{"formula": "WRuO4", "sg": "P-421m", "case": "P_O (next to 2 Ru and 1 W), site fraction 1/16", "xc": "PBEsol", "a-axis length [angstrom]": 4.837, "c [angstrom]": 5.725, "average distance from the dopant site to its 3 nearest neighbors [angstrom]": 2.128, "relative change in mean atomic volume [%]": 4.309}
{"formula": "PtPdTe2Se2", "sg": "Pm", "case": "P_Te (next to 2 Pd and 1 Pt), site fraction 1/8", "xc": "r2SCAN", "a-axis length [angstrom]": 5.164, "b lattice parameter [angstrom]": 3.893, "c [angstrom]": 6.746, "average distance from the dopant site to its 3 nearest neighbors [angstrom]": 2.387, "relative change in mean atomic volume [%]": -1.648}
{"formula": "Sr2Ge", "sg": "Pnma", "experiment": "a = 8.13, b = 5.2, c = 9.58 Å (diffraction, on the paper's own axes)", "xc": "PBEsol", "a-axis length [angstrom]": 8.017, "b lattice parameter [angstrom]": 5.126, "c [angstrom]": 9.520, "calculated density [g/cm³]": 4.209, "mean distance to the closest neighbouring atom [angstrom]": 3.180, "minimum interatomic distance [angstrom]": 3.149}
{"formula": "Ge3Si3N8", "sg": "R-3m", "xc": "PBE", "a-axis length [angstrom]": 5.676, "c [angstrom]": 13.99}
{"formula": "BaMoS3", "sg": "P63/mmc", "xc": "PBEsol", "a-axis length [angstrom]": 6.629, "c [angstrom]": 5.753, "calculated density [g/cm³]": 4.997, "mean distance to the closest neighbouring atom [angstrom]": 2.600, "minimum interatomic distance [angstrom]": 2.421}
{"formula": "CdZnTe2", "sg": "P3m1", "xc": "PBEsol", "a-axis length [angstrom]": 4.419, "c [angstrom]": 21.98}
{"formula": "D019 ZrNi3", "sg": "P63/mmc", "experiment": "a = 5.309, c = 4.303 Å (X-ray diffraction)", "xc": "r2SCAN", "a-axis length [angstrom]": 5.268, "c [angstrom]": 4.267}
{"formula": "HfZrO4", "sg": "I-4m2", "xc": "PBE", "a-axis length [angstrom]": 4.018, "c [angstrom]": 10.68, "calculated density [g/cm³]": 6.428, "mean distance to the closest neighbouring atom [angstrom]": 2.075, "average bond length from Zr to its 6 closest atoms [angstrom]": 2.110}
{"formula": "PbCdSTe", "sg": "Cm", "xc": "PBE", "a-axis length [angstrom]": 7.404, "b lattice parameter [angstrom]": 4.272, "c [angstrom]": 7.424, "calculated density [g/cm³]": 7.189, "mean distance to the closest neighbouring atom [angstrom]": 2.932, "average bond length from S to its 6 closest atoms [angstrom]": 2.929}
{"formula": "GeCu2O4", "sg": "Fddd", "xc": "PBEsol", "a-axis length [angstrom]": 7.894, "b lattice parameter [angstrom]": 7.896, "c [angstrom]": 9.767}
{"formula": "Na2FeO4", "sg": "Cmcm", "experiment": "a = 5.675, b = 9.349, c = 7.16 Å (powder, diffraction cell quoted from ICSD 50478, on the paper's own axes)", "xc": "PBE", "a-axis length [angstrom]": 5.903, "b lattice parameter [angstrom]": 9.348, "c [angstrom]": 7.211}
{"formula": "ZrSnSSe3", "sg": "Cm", "case": "Hf substituting for Zr (site 2 of 2), 1 in 6", "xc": "PBE+D3(BJ)", "a-axis length [angstrom]": 13.74, "b lattice parameter [angstrom]": 3.755, "c [angstrom]": 13.05, "average distance from the dopant site to its 6 nearest neighbors [angstrom]": 2.630, "relative change in mean atomic volume [%]": -0.037}
{"formula": "Ag3Pb3AuSb", "sg": "Pmm2", "xc": "PBEsol", "a-axis length [angstrom]": 4.566, "b lattice parameter [angstrom]": 9.005, "c [angstrom]": 4.632, "calculated density [g/cm³]": 11.02, "mean distance to the closest neighbouring atom [angstrom]": 2.901, "average bond length from Sb to its 6 closest atoms [angstrom]": 3.181}
{"formula": "HfGeTe4", "sg": "Cmc21", "experiment": "a = 3.979, b = 15.953, c = 10.973 Å (290 K, diffraction, on the paper's own axes), density 7.35 g/cm³ (orthorhombic, 113 K, X-ray density)", "xc": "PBE+D3(BJ)", "a-axis length [angstrom]": 3.965, "b lattice parameter [angstrom]": 15.57, "c [angstrom]": 10.88, "calculated density [g/cm³]": 7.533, "mean distance to the closest neighbouring atom [angstrom]": 2.739, "average bond length from Ge to its 4 closest atoms [angstrom]": 2.720}
{"formula": "HfTa3C4", "sg": "Pm-3m", "case": "B substituting for C (next to 2 Hf and 4 Ta), 1 in 16", "xc": "r2SCAN", "a-axis length [angstrom]": 4.508, "average distance from the dopant site to its 6 nearest neighbors [angstrom]": 2.257, "relative change in mean atomic volume [%]": 0.510}
{"formula": "wurtzite AlN", "sg": "P63mc", "case": "O_N, x_O = 4.17%", "xc": "PBEsol", "a-axis length [angstrom]": 3.119, "c [angstrom]": 5.006, "average distance from the dopant site to its 4 nearest neighbors [angstrom]": 1.956, "relative change in mean atomic volume [%]": 0.776}